Within LDA, CuInSn (space group I4mm) is found to have an atomic volume of 19.7 Å^3/atom.

Within MACE-MPA-0+D3(BJ) (machine-learned potential), W3MoS8 (space group Imm2, orthorhombic) (under uniaxial strain of +1% in the [100] direction) is found to have an atomic volume of 18.1 Å^3/atom.

Within MACE-MPA-0 (machine-learned potential), InGa2AlO6 (space group R3, rhombohedral) (biaxial ε_∥ = -4.5%, (0001) plane) is found to have an atomic volume of 9.8 Å^3/atom.

Within PET-OMat-S (machine-learned potential), CdZnO2 (space group R3m, rhombohedral) (under 2 GPa) is found to have an atomic volume of 14.3 Å^3/atom.

Within GGA-PBEsol, MnFePt6 (space group P4/mmm, tetragonal) is found to have an atomic volume of 14.4 Å^3/atom.

Within GGA-PBE, monoclinic LiYO2 (biaxial ε_∥ = +1.2%, (001) plane) is found to have an atomic volume of 13.4 Å^3/atom. In experiments on unstrained LiYO2 (P21/c), the volume is 12.87 Å³/atom (diffraction).

TaWO4 (space group Cmmm, orthorhombic) (biaxial ε_∥ = +2%, (001) plane) was studied in GGA-PBE, where its atomic volume equals 12.0 Å^3/atom.

Within GGA-PBE, YNiGe (space group Pnma, orthorhombic) is found to have an atomic volume of 17.8 Å^3/atom.

Within LDA, trigonal Te (space group P3121) is found to have an atomic volume of 32.1 Å^3/atom. Experimentally, Te (P3121) has a volume of 34.00 Å³/atom (diffraction).

Within PET-MAD-S 1.6 (machine-learned potential), Pb4C3Ge (space group P-43m) is found to have an atomic volume of 21.9 Å^3/atom.

Within GGA-PBE, α-Ga2O3 (space group R-3c) is found to have an atomic volume of 10.1 Å^3/atom. Experiment gives Ga2O3 (C2/m) a volume of 10.44 Å³/atom (273 K, diffraction).

Within PET-OMAD-S (machine-learned potential), Nb4AlC3 MAX phase (biaxial ε_∥ = -2.25%, (11-20) plane) is found to have an atomic volume of 12.4 Å^3/atom.

GaAlP2 (space group P-4m2, tetragonal) (under uniaxial strain of +0.8% in the [100] direction) was studied in GFN1-xTB (tight binding), where its atomic volume equals 22.0 Å^3/atom.

Within PBE+D3(BJ), In2S3 (space group R-3m) (-1.5% biaxial strain in the (0001) plane) is found to have an atomic volume of 21.7 Å^3/atom. Measurements on unstrained In2S3 (R-3c) find a volume of 21.83 Å³/atom (diffraction).

Within GGA-PBE, SnSiO4 (space group C2, monoclinic) (under uniaxial strain of +2% in the [001] direction) is found to have an atomic volume of 17.9 Å^3/atom.

Within GGA-PBEsol, TiW (space group Pm-3m, cubic) (under uniaxial strain of -2.4% in the [111] direction) is found to have an atomic volume of 15.5 Å^3/atom.